Computed values

According to DFT (r2SCAN), CoSi$_4$ [I4/mmm] has a minimum Grüneisen parameter of zone-center modes above 50 cm⁻¹ of 0.75, a −∂ln ω/∂ln V of the highest-frequency phonon at Γ of 1.58, a pressure coefficient of the highest zone-center phonon frequency of 5.04 cm⁻¹ per GPa, a maximum phonon frequency ω$_{max}$ at the Gamma point (no NAC) of 487 cm^-1, a Raman pressure coefficient ∂ω/∂p (highest-frequency Raman line) of 5.04 cm⁻¹ per GPa and a bulk modulus from hydrostatic compression of 153 GPa. According to DFT (r2SCAN), HfCuGeAs [P4/nmm] has a minimum Grüneisen parameter of zone-center modes above 50 cm⁻¹ of 1.08, a −∂ln ω/∂ln V of the highest-frequency phonon at Γ of 2.31, a pressure coefficient of the highest zone-center phonon frequency of 3.86 cm⁻¹ per GPa, a maximum phonon frequency ω$_{max}$ at the Gamma point (no NAC) of 214 cm^-1, a Raman pressure coefficient ∂ω/∂p (highest-frequency Raman line) of 3.86 cm⁻¹ per GPa and a bulk modulus from hydrostatic compression of 128 GPa. At the DFT (r2SCAN) level, BaPt$_5$Ge$_2$ [Immm] shows a minimum Grüneisen parameter of zone-center modes above 50 cm⁻¹ of 1.54, a −∂ln ω/∂ln V of the highest-frequency phonon at Γ of 1.83, a pressure coefficient of the highest zone-center phonon frequency of 3.22 cm⁻¹ per GPa, a maximum phonon frequency ω$_{max}$ at the Gamma point (no NAC) of 250 cm^-1, a Raman pressure coefficient ∂ω/∂p (highest-frequency Raman line) of 3.22 cm⁻¹ per GPa and a bulk modulus from hydrostatic compression of 142 GPa. At the DFT (r2SCAN) level, alpha-ThSi2-type lanthanum disilicide shows a minimum Grüneisen parameter of zone-center modes above 50 cm⁻¹ of 0.93, a −∂ln ω/∂ln V of the highest-frequency phonon at Γ of 1.14, a pressure coefficient of the highest zone-center phonon frequency of 5.95 cm⁻¹ per GPa, a maximum phonon frequency ω$_{max}$ at the Gamma point (no NAC) of 414 cm^-1, a Raman pressure coefficient ∂ω/∂p (highest-frequency Raman line) of 5.95 cm⁻¹ per GPa and a bulk modulus from hydrostatic compression of 80 GPa. At the DFT (r2SCAN) level, fluorite-type CoSi2 [Fm-3m] shows a minimum Grüneisen parameter of zone-center modes above 50 cm⁻¹ of 1.94, a −∂ln ω/∂ln V of the highest-frequency phonon at Γ of 1.94, a pressure coefficient of the highest zone-center phonon frequency of 3.43 cm⁻¹ per GPa, a maximum phonon frequency ω$_{max}$ at the Gamma point (no NAC) of 347 cm^-1, a Raman pressure coefficient ∂ω/∂p (highest-frequency Raman line) of 3.60 cm⁻¹ per GPa and a bulk modulus from hydrostatic compression of 197 GPa. According to DFT (r2SCAN), Er$_3$Cu$_4$Ge$_4$ [Immm] has a minimum Grüneisen parameter of zone-center modes above 50 cm⁻¹ of 1.27, a −∂ln ω/∂ln V of the highest-frequency phonon at Γ of 1.54, a pressure coefficient of the highest zone-center phonon frequency of 3.31 cm⁻¹ per GPa, a maximum phonon frequency ω$_{max}$ at the Gamma point (no NAC) of 240 cm^-1, a Raman pressure coefficient ∂ω/∂p (highest-frequency Raman line) of 3.31 cm⁻¹ per GPa and a bulk modulus from hydrostatic compression of 111 GPa. At the r²SCAN+rVV10 level, TiGeSb [P4/nmm] shows a minimum Grüneisen parameter of zone-center modes above 50 cm⁻¹ of 1.48, a −∂ln ω/∂ln V of the highest-frequency phonon at Γ of 1.85, a Raman pressure coefficient ∂ω/∂p (highest-frequency Raman line) of 4.44 cm⁻¹ per GPa, a pressure coefficient of the highest zone-center phonon frequency of 4.44 cm⁻¹ per GPa, a maximum phonon frequency ω$_{max}$ at the Gamma point (no NAC) of 266 cm^-1 and a bulk modulus from hydrostatic compression of 111 GPa. According to DFT (r2SCAN), MoAlGe [P3$_2$12] has a minimum Grüneisen parameter of zone-center modes above 50 cm⁻¹ of 0.23, a −∂ln ω/∂ln V of the highest-frequency phonon at Γ of 1.54, a pressure coefficient of the highest zone-center phonon frequency of 3.23 cm⁻¹ per GPa, a maximum phonon frequency ω$_{max}$ at the Gamma point (no NAC) of 365 cm^-1, a Raman pressure coefficient ∂ω/∂p (highest-frequency Raman line) of 3.11 cm⁻¹ per GPa and a bulk modulus from hydrostatic compression of 174 GPa. According to r²SCAN+rVV10, Sc2GeTe4 [C2/m] has a minimum Grüneisen parameter of zone-center modes above 50 cm⁻¹ of 0.02, a −∂ln ω/∂ln V of the highest-frequency phonon at Γ of 0.74, a Raman pressure coefficient ∂ω/∂p (highest-frequency Raman line) of 5.00 cm⁻¹ per GPa, a pressure coefficient of the highest zone-center phonon frequency of 4.25 cm⁻¹ per GPa, a maximum phonon frequency ω$_{max}$ at the Gamma point (no NAC) of 246 cm^-1 and a bulk modulus from hydrostatic compression of 43 GPa. According to DFT (r2SCAN), BeCdGe$_2$As$_4$ [I$\bar{4}$] has a minimum Grüneisen parameter of zone-center modes above 50 cm⁻¹ of -1.03, a −∂ln ω/∂ln V of the highest-frequency phonon at Γ of 1.65, a pressure coefficient of the highest zone-center phonon frequency of 11.40 cm⁻¹ per GPa, a maximum phonon frequency ω$_{max}$ at the Gamma point (no NAC) of 470 cm^-1, a Raman pressure coefficient ∂ω/∂p (highest-frequency Raman line) of 11.40 cm⁻¹ per GPa and a bulk modulus from hydrostatic compression of 68 GPa. According to DFT (r2SCAN), Ti$_2$MoGe$_2$ [P4/mbm] has a minimum Grüneisen parameter of zone-center modes above 50 cm⁻¹ of 1.14, a −∂ln ω/∂ln V of the highest-frequency phonon at Γ of 1.89, a pressure coefficient of the highest zone-center phonon frequency of 3.81 cm⁻¹ per GPa, a maximum phonon frequency ω$_{max}$ at the Gamma point (no NAC) of 335 cm^-1, a Raman pressure coefficient ∂ω/∂p (highest-frequency Raman line) of 3.81 cm⁻¹ per GPa and a bulk modulus from hydrostatic compression of 166 GPa. At the DFT (r2SCAN) level, Co2AlSi2 [P-3m1] shows a minimum Grüneisen parameter of zone-center modes above 50 cm⁻¹ of 1.32, a −∂ln ω/∂ln V of the highest-frequency phonon at Γ of 1.60, a pressure coefficient of the highest zone-center phonon frequency of 3.65 cm⁻¹ per GPa, a maximum phonon frequency ω$_{max}$ at the Gamma point (no NAC) of 440 cm^-1, a Raman pressure coefficient ∂ω/∂p (highest-frequency Raman line) of 3.65 cm⁻¹ per GPa and a bulk modulus from hydrostatic compression of 193 GPa. At the DFT (r2SCAN) level, Co$_3$NiAlGe$_3$ [R3] shows a minimum Grüneisen parameter of zone-center modes above 50 cm⁻¹ of 1.44, a −∂ln ω/∂ln V of the highest-frequency phonon at Γ of 1.58, a pressure coefficient of the highest zone-center phonon frequency of 3.19 cm⁻¹ per GPa, a maximum phonon frequency ω$_{max}$ at the Gamma point (no NAC) of 371 cm^-1, a Raman pressure coefficient ∂ω/∂p (highest-frequency Raman line) of 3.19 cm⁻¹ per GPa and a bulk modulus from hydrostatic compression of 183 GPa. According to DFT (r2SCAN), CoAl$_2$Si$_2$ [C2/m] has a minimum Grüneisen parameter of zone-center modes above 50 cm⁻¹ of 1.20, a −∂ln ω/∂ln V of the highest-frequency phonon at Γ of 1.48, a pressure coefficient of the highest zone-center phonon frequency of 4.88 cm⁻¹ per GPa, a maximum phonon frequency ω$_{max}$ at the Gamma point (no NAC) of 440 cm^-1, a Raman pressure coefficient ∂ω/∂p (highest-frequency Raman line) of 4.88 cm⁻¹ per GPa and a bulk modulus from hydrostatic compression of 133 GPa. According to DFT (r2SCAN), Tm$_5$Rh$_4$Ge$_{10}$ [P4/mbm] has a minimum Grüneisen parameter of zone-center modes above 50 cm⁻¹ of 0.36, a −∂ln ω/∂ln V of the highest-frequency phonon at Γ of 1.66, a pressure coefficient of the highest zone-center phonon frequency of 3.83 cm⁻¹ per GPa, a maximum phonon frequency ω$_{max}$ at the Gamma point (no NAC) of 279 cm^-1, a Raman pressure coefficient ∂ω/∂p (highest-frequency Raman line) of 5.05 cm⁻¹ per GPa and a bulk modulus from hydrostatic compression of 121 GPa. At the DFT (r2SCAN) level, Sc$_2$Si$_3$ [Fdd2] shows a minimum Grüneisen parameter of zone-center modes above 50 cm⁻¹ of 0.96, a −∂ln ω/∂ln V of the highest-frequency phonon at Γ of 1.65, a pressure coefficient of the highest zone-center phonon frequency of 5.92 cm⁻¹ per GPa, a maximum phonon frequency ω$_{max}$ at the Gamma point (no NAC) of 386 cm^-1, a Raman pressure coefficient ∂ω/∂p (highest-frequency Raman line) of 5.92 cm⁻¹ per GPa and a bulk modulus from hydrostatic compression of 108 GPa. According to DFT (r2SCAN), CaF2-type nickel disilicide has a minimum Grüneisen parameter of zone-center modes above 50 cm⁻¹ of 2.09, a −∂ln ω/∂ln V of the highest-frequency phonon at Γ of 2.14, a pressure coefficient of the highest zone-center phonon frequency of 4.33 cm⁻¹ per GPa, a maximum phonon frequency ω$_{max}$ at the Gamma point (no NAC) of 329 cm^-1, a Raman pressure coefficient ∂ω/∂p (highest-frequency Raman line) of 4.33 cm⁻¹ per GPa and a bulk modulus from hydrostatic compression of 162 GPa. According to r²SCAN+rVV10, indium antimonide-I has a minimum Grüneisen parameter of zone-center modes above 50 cm⁻¹ of 1.37, a −∂ln ω/∂ln V of the highest-frequency phonon at Γ of 1.37, a Raman pressure coefficient ∂ω/∂p (highest-frequency Raman line) of 5.39 cm⁻¹ per GPa, a pressure coefficient of the highest zone-center phonon frequency of 5.39 cm⁻¹ per GPa, a maximum phonon frequency ω$_{max}$ at the Gamma point (no NAC) of 178 cm^-1 and a bulk modulus from hydrostatic compression of 45 GPa. Measurements on it find a highest zone-centre phonon of 184.8 cm⁻¹. At the DFT (r2SCAN) level, CrSi2-type niobium digermanide shows a minimum Grüneisen parameter of zone-center modes above 50 cm⁻¹ of 0.73, a −∂ln ω/∂ln V of the highest-frequency phonon at Γ of 1.67, a pressure coefficient of the highest zone-center phonon frequency of 2.83 cm⁻¹ per GPa, a maximum phonon frequency ω$_{max}$ at the Gamma point (no NAC) of 259 cm^-1, a Raman pressure coefficient ∂ω/∂p (highest-frequency Raman line) of 2.82 cm⁻¹ per GPa and a bulk modulus from hydrostatic compression of 153 GPa. At the DFT (r2SCAN) level, LuRu$_2$Si$_2$ [I4/mmm] shows a minimum Grüneisen parameter of zone-center modes above 50 cm⁻¹ of 0.70, a −∂ln ω/∂ln V of the highest-frequency phonon at Γ of 2.43, a pressure coefficient of the highest zone-center phonon frequency of 6.15 cm⁻¹ per GPa, a maximum phonon frequency ω$_{max}$ at the Gamma point (no NAC) of 431 cm^-1, a Raman pressure coefficient ∂ω/∂p (highest-frequency Raman line) of 6.15 cm⁻¹ per GPa and a bulk modulus from hydrostatic compression of 170 GPa. According to DFT (r2SCAN), ScNiGe [Pnma] has a minimum Grüneisen parameter of zone-center modes above 50 cm⁻¹ of 0.62, a −∂ln ω/∂ln V of the highest-frequency phonon at Γ of 1.80, a pressure coefficient of the highest zone-center phonon frequency of 3.96 cm⁻¹ per GPa, a maximum phonon frequency ω$_{max}$ at the Gamma point (no NAC) of 289 cm^-1, a Raman pressure coefficient ∂ω/∂p (highest-frequency Raman line) of 3.96 cm⁻¹ per GPa and a bulk modulus from hydrostatic compression of 132 GPa. According to DFT (r2SCAN), RbPrO2 [R-3m] has a minimum Grüneisen parameter of zone-center modes above 50 cm⁻¹ of 0.75, a −∂ln ω/∂ln V of the highest-frequency phonon at Γ of 0.90, a pressure coefficient of the highest zone-center phonon frequency of 5.44 cm⁻¹ per GPa, a maximum phonon frequency ω$_{max}$ at the Gamma point (no NAC) of 439 cm^-1, a frequency–pressure slope of the highest-lying Raman line of 5.44 cm⁻¹ per GPa and a bulk modulus from hydrostatic compression of 73 GPa. At the r²SCAN+rVV10 level, In$_5$SnSb$_3$Te [P1] shows a minimum Grüneisen parameter of zone-center modes above 50 cm⁻¹ of -0.71, a −∂ln ω/∂ln V of the highest-frequency phonon at Γ of 1.38, a Raman pressure coefficient ∂ω/∂p (highest-frequency Raman line) of 6.27 cm⁻¹ per GPa, a pressure coefficient of the highest zone-center phonon frequency of 6.27 cm⁻¹ per GPa, a maximum phonon frequency ω$_{max}$ at the Gamma point (no NAC) of 193 cm^-1 and a bulk modulus from hydrostatic compression of 42 GPa.